{"compound": "AlTlPAs", "space_group": "R3m", "method": "PET-OMAD-S (machine-learned potential)", "lowest zone-center optical phonon frequency (negative if imaginary) [cm⁻¹]": 45.91, "lattice thermal conductivity at room temperature, averaged over x, y and z [W m-1 K-1]": 15.57, "lattice thermal conductivity perpendicular to the c axis at room temperature [W m-1 K-1]": 17.18, "lattice thermal conductivity parallel to c (300 K) [W m-1 K-1]": 12.34, "Tr(κL)/3 at room temperature with zero isotopic mass variance [W m-1 K-1]": 15.62}
{"compound": "niobium dioxide (NbO₂)", "space_group": "Cm", "method": "TM", "density of states within about 0.4 eV of the Fermi energy [states/eV per atom]": 0.462}
{"compound": "HfSi₂C₃", "space_group": "P3m1", "method": "hybrid DFT (HSE06)", "remark": "doubtful", "directionally averaged hole effective mass (harmonic mean) [mₑ]": 1.980}
{"compound": "tungsten phosphide (WP)", "space_group": "I4₁md", "expt.": "WP (orthorhombic MnP-type (B31), Pnma): resistivity = 40 μΩ cm (single crystal, 295 K, four-probe resistivity)", "method": "DFT-PBEsol", "room-temperature resistivity [micro-ohm cm]": 25.5}
{"compound": "Ag₂LiSbS₄", "space_group": "I-4", "system": "under uniaxial strain of -1% in the [110] direction", "method": "hybrid DFT (HSE06)", "volume per atom [Å^3/atom]": 23.5}
{"compound": "Mg2ZnSeTe2", "space_group": "I-4m2", "method": "DFT-PBEsol", "electron effective mass [mₑ]": 0.14}
{"compound": "Na₄Au₂PBi", "space_group": "Amm2", "method": "DFT-PBEsol", "volume per atom [Å^3/atom]": 23.9}
{"compound": "Al₄Cu₂NiCoPt₂", "space_group": "Cm", "method": "EAM (force field)", "polycrystalline transverse sound velocity [km s⁻¹]": 2.128, "Debye temperature derived from elastic moduli [K]": 291.0}
{"compound": "NaCd2AlSe3S", "space_group": "Cm", "method": "r2SCAN+rVV10", "calculated lowest direct band-gap energy E_dir [eV]": 2.015}
{"compound": "AuPd₂Ba", "space_group": "R-3m", "method": "WC", "density of states within about 0.2 eV of the Fermi energy [states/eV per atom]": 0.387, "avg. Fermi velocity vF [10⁵ m/s]": 7.444}
{"compound": "Li2TlGaTe4", "space_group": "I-4", "system": "+1% uniaxial strain along [001]", "method": "DFT (r2SCAN)", "average transverse strain [%]": -0.404}
{"compound": "Cd₄SeTe₃", "space_group": "Pm", "system": "biaxially strained by -1.5% in the (001) plane, cell otherwise fixed", "method": "DFT-PBEsol", "lowest zone-center optical phonon frequency (negative if imaginary) [cm⁻¹]": 22.09}
{"compound": "MnZn3O4", "space_group": "P-43m", "method": "PET-OMat-S (machine-learned potential)", "Hill shear modulus [GPa]": 36.41, "Young's modulus E in the Hill approximation [GPa]": 99.23, "maximum zone-centre vibrational frequency of the computational cell [cm⁻¹]": 495.3, "energy relative to the composition-weighted average of ZnO and MnO in their F-43m forms [meV atom⁻¹]": -5.000, "VRH Poisson's ratio": 0.363, "polycrystalline P-wave velocity [km s⁻¹]": 5.749}
{"compound": "tin selenide (SnSe)", "space_group": "Fmm2", "method": "rVV10", "remark": "without LO-TO splitting", "top zone-centre optical mode [cm⁻¹]": 156}
{"compound": "rhombohedral potassium niobate", "expt.": "KNbO3 (orthorhombic perovskite, Amm2): formation enthalpy = -1336 kJ/mol (powder, 298 K, oxide melt solution calorimetry with thermochemical cycle)", "method": "vdW-DF2", "formation energy [eV/atom]": -2.94}
{"compound": "Ca₂Zn₂SiAl", "space_group": "P-6m2", "method": "hybrid DFT (HSE06)", "remark": "doubtful: it relaxed to a cell whose proportions differ from the given one's by over 8%", "volume per atom [Å^3/atom]": 22.4}